Within r²SCAN, intermetallic BaCd₂AgZn [I4mm] is found to have a N(E) within ~0.2 eV of EF of 0.630 states/eV per atom.
tin scandium telluride (Sn₂Sc₂Te₅) [P3̄m1] was studied in DFT-LDA, where its N(E) within ~0.2 eV of EF equals 0.135 states/eV per atom.
Within GGA-PBEsol, Ir₄GeSi [P4/mmm] is found to have a softest optical mode frequency at q = 0 (negative if unstable) of 98.96 cm^-1.
PbSb₂S₄ [R3̄m] was studied in rVV10, where its ΔEf equals -0.45 eV/atom.
intermetallic IrGaAl₂ [Cmcm] was studied in GGA-PBEsol (remark: without LO-TO splitting), where its top zone-centre optical mode equals 425 cm^-1.
Within GGA-PBEsol, RbCuSe [I4/mmm] (remark: doubtful) is found to have an ε(0) of 6.6.
Within GAM, potassium gold phosphide (K₃Au₃P₂) [R3̄m] (remark: doubtful) is found to have an electron effective mass m* of 0.37 m₀.
Experimentally, unstrained MgTiO3 (geikielite (hexagonal), R-3) has a refractive index of 2.19 (mean index). magnesium titanium oxide (MgTiO₃) [Cmcm] (in the unit cell of MgGeO₃) was studied in r²SCAN, where its softest optical mode frequency at q = 0 (negative if unstable) equals -26.19 cm^-1, its average high-frequency dielectric constant equals 5.181 and its long-wavelength refractive index n∞ averaged over polarisation directions equals 2.276.
As measured, BaAg2Sn2 (I4/mmm) has a volume of 26.26 Å³/atom (diffraction). intermetallic BaAg₂Sn₂ [I4/mmm] was studied in GGA-PBEsol, where its mean atomic volume equals 26.0 A^3/atom.
niobium tungsten ruthenium silicide (NbWRu₆Si₄) [I4/mmm] was studied in r²SCAN, where its mean atomic volume equals 13.3 A^3/atom.
When unstrained SiC (33R, R3m) is measured, the band gap is 3.0 eV. 33R-SiC [R3m] ((0001) plane strained biaxially by +3%) was studied in DFT-LDA, where its theoretical band gap equals 1.83 eV.
PbSi₃Ge₄ [R3m] was studied in GGA-PBEsol, where its elastic tensor component C33 equals 118.3 GPa, its elastic tensor component C44 equals 29.66 GPa, its νH equals 0.283, its isotropic aggregate VP equals 4.558 km s⁻¹, its transverse sound velocity vt of the polycrystalline aggregate equals 2.506 km s⁻¹ and its Debye temperature (elastic) equals 290.4 K.